First-principles data

Y2Sc2GaN5 [R3m], -2% biaxial strain in the (0001) plane by DFT-PBEsol (remark: doubtful: the gap is so narrow that the bands may be inverted) → mean electron mass 0.25 m_e
baddeleyite (zirconia), +2% [001] uniaxial strain by HSE06@PBE → computed band gap 5.63 eV; vs lab value: unstrained ZrO2 (P21/c): band gap = 5.5 eV
GaMn3P [Pm-3m, no. 221] by DFT-PBEsol (remark: not the ground state) → density of states within about 0.2 eV of the Fermi level 0.971 states/eV per atom, spin polarisation near the Fermi level -28.64 %, largest spin moment on one atom 3.125 μB
CuAlTe2 (copper aluminum ditelluride) [P3m1, no. 156], -1% (0001) biaxial strain by AM05 (remark: without LO-TO splitting) → top optical phonon 355 cm-1
Cu2CoSnS4 (copper cobalt tin sulfide) [Fmm2, no. 42], under uniaxial strain of +3% in the [010] direction, other dimensions fixed by DFT-PBEsol → net moment 0.00 μB/atom
PtTiSi [Pnma, no. 62], (100) in-plane biaxial strain of +2.4%, no out-of-plane cell relaxation by DFT-PBE → computed band gap 0.00 eV
NiCo3Si8 [Cmmm, no. 65] by DFT-r2SCAN → density of states within about 0.4 eV of the Fermi level 0.241 states/eV per atom
antifluorite sodium telluride by PET-OMat-S (machine-learned potential) → longitudinal speed of sound in a polycrystal 3.317 km/s, transverse speed of sound in a polycrystal 1.780 km/s, elastic Debye temperature 184.7 K
A15 PtV3, +2% [001] uniaxial strain by PET-OMat-S (machine-learned potential) → volume 14.1 Å³/atom; vs lab value: unstrained PtV3 (Pm-3n): volume = 13.89 Å³/atom (diffraction)
AgIn2Sr [P4/mmm, no. 123], under uniaxial strain of +3% in the [100] direction, other dimensions fixed by DFT-r2SCAN → density of states within about 0.2 eV of the Fermi level 0.366 states/eV per atom, mean Fermi velocity 6.908 10⁵ m/s
CoPt3GeSi3 [Pm] by DFT-PBE → energy of formation -0.60 eV/atom
BaSrTi2O6 [Cm], +1.5% shear strain between [100] and [010] by DFT-PBEsol → computed band gap 2.00 eV; vs lab value: Ba0.5Sr0.5TiO3 (alloy, Pm-3m): optical gap = 3.2 eV (film, spin-coated at 8000 rpm on Si, annealed at 850 C, Tauc plot from reflectance)
In2GaP3 [I-4m2], -3% biaxial strain in the (001) plane, other dimensions held by HSE06@PBE → computed band gap 1.92 eV
Pb2ZrSnO6 [I4mm] by PET-OMAD-S (machine-learned potential) → energy relative to the Pmm2 order -13.18 meV/atom
ZrPtGe [F-43m], at 2 GPa by GW (G0W0@PBE) → computed smallest direct gap 2.479 eV
Sn2GeSi7 [R3m], +3% biaxial strain in the (0001) plane by SCAN → density of states within about 0.2 eV of the Fermi level 0.029 states/eV per atom, energy relative to the unstrained cell 22.43 meV/atom, mean in-plane stress, positive in tension 4.908 GPa